Within PET-MAD-S 1.6 (machine-learned potential), SnGe3F8 (space group C2) is found to have a Hill shear modulus of 6.67 GPa, an E_Hill of 17.32 GPa, a highest Gamma-point phonon wavenumber of the calculated cell of 535.0 cm-1, an enthalpy of mixing ΔH_mix from the P41212 end members SnF2 and GeF2 of -7.193 meV/atom, a Hill-averaged Poisson ratio of 0.297 and a polycrystalline longitudinal sound velocity of 2.389 km/s.

A neutral vacancy on the chlorine sublattice (next to 6 Na) in TlNa4Cl4Br (space group R-3m, no. 166) (30-atom supercell) was studied in DFT (LDA) (remark: doubtful: the moment doesn't fit the electron count, so bands are partly filled on this k-mesh), where its total spin moment per cell equals 0.556 Bohr magnetons and its largest on-site spin moment equals 0.165 Bohr magnetons.

GaIn3P4 (space group P-43m, no. 215) was studied in HSE06@PBE, where its theoretical energy band gap equals 1.56 eV. Experimentally, In0.75Ga0.25P (P63mc) has a band gap of 1.6 eV (nanostructure, 10 K, photoluminescence assigned to band-to-band emission).

Within DFT (LDA), the (11-20) surface of GaAlN2 (space group P3m1) (4.8 Å film) is found to have an E_vac − E_VBM of 5.76 eV.

Within DFT (LDA), NiAs-type BiNi (10-10) (space group P6_3/mmc, no. 194) (7.1-Å-thick slab) is found to have a density of states within about 0.2 eV of the Fermi energy of 0.944 states/eV per atom.

Within vdW-DF-cx, HfSiZrTiO8 (space group Pmm2, no. 25) is found to have a V/N of 17.6 Å³ per atom.

A slab cut parallel to the (110) plane of InP (approximately 8 Å thick, with Ga on the outermost In sites) was studied in AM05, where its density of states within about 0.2 eV of the Fermi energy equals 0.373 states/eV per atom.

Within DFT-r2SCAN, As substituting for Se (site 6 of 6) in SnPt3S2Se6 (space group P3m1) (1 in 24) (remark: doubtful: it includes the strain energy of another functional's geometry) is found to have a substitutional energy of 0.54 eV.

Within HSE06@PBE, a sheet of WSeTe (space group P-3m1) (2 layers) is found to have an E_vac − E_VBM of 4.32 eV.

Zinc on the copper site in Sn2Ni2CuAu3 (space group Amm2, no. 38) (1 out of 4) was studied in DFT-r2SCAN, where its density of states within about 0.4 eV of the Fermi energy equals 0.454 states/eV per atom.

ferroelectric NbLiO3 (11-20) (7.7-Å-thick slab) was studied in HSE06@PBE, where its E_vac − E_VBM equals 8.33 eV.

Within EAM (force field), Cu3Co (110) (space group Fm-3m, no. 225) (8.1-Å-thick slab) is found to have a surface energy of 1.56 J m-2.

A neutral native boron interstitial in YB6 (space group Pm-3m, no. 221) (supercell size: 28 atoms, chemical potential limit: Y-rich) was studied in PET-OMAD-S (machine-learned potential), where its E_f equals 3.49 eV.

Within DFT-PBE, W2VTiN2 (space group Imm2, no. 44) is found to have a V/N of 11.7 Å³ per atom.

Co3Ir (space group Pmm2) was studied in DFT-PBE, where its density of states within about 0.4 eV of the Fermi energy equals 1.170 states/eV per atom, its spin polarization near EF equals -20.05 % and its largest on-site spin moment equals 1.779 Bohr magnetons.

Within DFT-PBE, chalcopyrite ZnGeP2 (110) (space group I-42d, no. 122) (5.8-Å-thick slab) is found to have an electron affinity (EA) of 5.16 eV. Experimentally, ZnGeP2 (I-42d) has an electron affinity of 3.5 eV.

CuZnY2 (space group Fm-3m, no. 225) was studied in DFT-PBE, where its ΔEf equals -0.29 eV/atom.

GdB3O6 (space group C2/c, no. 15) was studied in LAK, where its largest on-site spin moment equals 6.706 Bohr magnetons.

Within DFT-PBEsol, SnCuAg (001) (space group I4/mmm, no. 139) (18.9-Å-thick slab) is found to have a work function Φ of 4.48 eV.

B1 SrO (110) (9.1-Å-thick slab) was studied in DFT-PBEsol, where its theoretical minimum direct band gap equals 1.686 eV. In experiments on bulk SrO (NaCl type, Fm-3m), the smallest direct gap is 5.79 eV (single crystal, 2 K, direct gap at X point).

GaB2N2As (space group Cm, no. 8) was studied in DFT (LDA), where its lattice parameter a equals 9.775 Å, its unit cell dimension b equals 3.019 Å and its lattice constant c equals 4.387 Å.

Within HSE06@PBE, a neutral vacancy on the oxygen sublattice (2-fold site) in Au2O3 (space group Fdd2, no. 43) (30-atom supercell) is found to have a theoretical largest Eg near the Fermi energy of 1.745 eV and a theoretical highest occupied to lowest unoccupied eigenvalue gap of 1.745 eV.

Within WC, the (001) surface of LaNbO4 (space group I41/a) (11.5 Å film) is found to have a theoretical minimum direct band gap of 3.761 eV. As measured, LaNbO4 (C2/c) has an optical gap of 4.35 eV (from a fit that allows for excitons, at an unstated temperature, by diffuse reflectance, on a powder).

Within SevenNet-l3i5 (machine-learned potential), Ru3NbTa2 (110) (space group P4/mmm, no. 123) (4.3-Å-thick slab) is found to have a surface energy of 1.75 J m-2.